Simulation summary

ordered Nb0.5Ta0.5C in P4/mmm / PET-MAD-S 1.6 (machine-learned potential) / average volume per atom: 11.2 Å³ per atom
ordered Sc0.5In0.5N in Pna21 / rev-vdW-DF2 / me*: 0.50 mₑ
TiSTe, sheet, +2% uniaxial strain along a shortest lattice vector / GGA-PBE (remark: doubtful) / N(E) within ~0.2 eV of EF: 0.328 states/eV per atom
HAlO2 in Pmn21 / GGA-PBEsol / average volume per atom: 7.0 Å³ per atom; vs measured: volume = 7.05 Å³/atom (diffraction)